Calculated properties

cubic perovskite SrSiO3 | HSE | calculated direct gap Eg,dir 5.332 eV
tetragonal TiCoNiAl3 (I4/mmm) | MACE-MPA-0 (machine-learned potential) | K0 156 GPa
rhombohedral SbSeCl (R3m) | r2SCAN+D3(BJ) | lowest optical phonon frequency at Γ (imaginary shown as negative) 88.71 cm⁻¹
FrRuCl4F2 (P-1) | GGA-PBEsol (remark: not the ground state) | formation energy per atom -1.30 eV atom⁻¹
hexagonal FrScS2 (P6_3/mmc), using the FrScSe2 cell parameters | SG4 | low-frequency dielectric constant 22.7
ZrSnTe4 (P2/m) | r2SCAN+D3(BJ) | lattice constant a 6.680 angstrom | b 3.979 angstrom | cell length c 7.301 angstrom | volumetric mass density 6.163 g/cm³ | average nearest-neighbour interatomic distance 2.913 angstrom | β (conventional cell) 90.30 °
cubic MgRhPdZn (F-43m) | GGA-PBEsol | Debye temperature (elastic) 383.8 K
BaZrF6 (Cmme) | r²SCAN | cell volume per atom 15.0 Å³ per atom [experiment: volume = 15.02 Å³/atom (293 K, diffraction)]
tetragonal Mg3Zn2O5 (I4/mmm) | r²SCAN | lattice constant a 2.991 angstrom | cell length c 21.17 angstrom | volumetric mass density 4.975 g/cm³ | average nearest-neighbour interatomic distance 2.098 angstrom | shortest bond length from O to its first coordination sphere 2.081 angstrom | distance from oxygen to the furthest atom in its first coordination sphere 2.155 angstrom
tetragonal BaAg2S2 (I4_1/amd) | PET-OMAD-S (machine-learned potential) | cell volume per atom 25.7 Å³ per atom [experiment: BaAg2S2 (P-3m1): volume = 23.97 Å³/atom (diffraction)]
rhombohedral BaPdNiAl (R3m) | GGA-PBEsol | DOS within ~0.2 eV of EF 0.528 states/eV per atom | mean carrier speed at the Fermi energy 4.346 10⁵ m/s | G_Hill 23.63 GPa | VRH-averaged elastic modulus E 62.37 GPa | elastic constant C11 109.6 GPa | elastic constant C12 45.85 GPa
InNbO4 (P2/c) | optB86b-vdW (remark: doubtful: it includes the strain energy of another functional's geometry) | formation energy per atom -2.36 eV atom⁻¹
tetragonal Fr2K2OBrCl (I4mm) | r²SCAN | maximum phonon frequency at Γ (simulation cell) 243.7 cm⁻¹ | mixing energy relative to Fr2K2OBr2 and Fr2K2OCl2 in the I4/mmm structure 1.612 meV/atom
rhombohedral Cd4SSeTe2 (R3m), under 3 GPa pressure | r²SCAN | lattice constant a 4.050 angstrom | cell length c 40.09 angstrom | volumetric mass density 7.139 g/cm³ | average nearest-neighbour interatomic distance 2.846 angstrom | average distance from the Cd site to its 6 nearest neighbors 2.876 angstrom
Al4P3N (P-43m) | HSE | harmonic average of the effective mass of holes over crystal directions 0.402 mₑ
cubic NiSi2 (Fm-3m), +2.25% (110) biaxial strain | HISS | DOS within ~0.2 eV of EF 0.230 states/eV per atom | mean carrier speed at the Fermi energy 7.636 10⁵ m/s | E_strain 10.24 meV/atom | average of the two in-plane principal stresses (tension taken as positive) 6.434 GPa
monoclinic Tl2BaCd2O4 (C2/m) | GGA-PBEsol | me* 0.47 mₑ
cubic Ni2GeO4 (Fd-3m), under 8 GPa pressure | r2SCAN+rVV10 | cell volume per atom 9.5 Å³ per atom
tetragonal ZrHfGe2Sb2 (P4mm) | r²SCAN (remark: doubtful) | Drude plasma energy ħω_p along the c axis 2.405 eV | ρλ along the c-axis 60.37 10⁻¹⁶ Ω m²
cubic Sr2AuP (Fm-3m) | PBEsol+D3 | formation energy per atom -0.94 eV atom⁻¹
Ga2CO (R-3m), on the lattice of Al2CO | GGA-PBEsol | calculated energy gap 0.00 eV
Cd3Pt4Li (I4/mmm), on the lattice of Cd3Pt4In | BEEF-vdW | DOS within ~0.2 eV of EF 0.343 states/eV per atom
hexagonal Zr2TiMnAl3 (P6mm) | mBEEF (remark: doubtful) | formation energy per atom -0.37 eV atom⁻¹
Nb4Mn (I4/m), +3% biaxial strain in the (001) plane, other dimensions held | HSE | DOS within ~0.2 eV of EF 0.750 states/eV per atom | E_strain 36.48 meV/atom | average of the two in-plane principal stresses (tension taken as positive) 11.13 GPa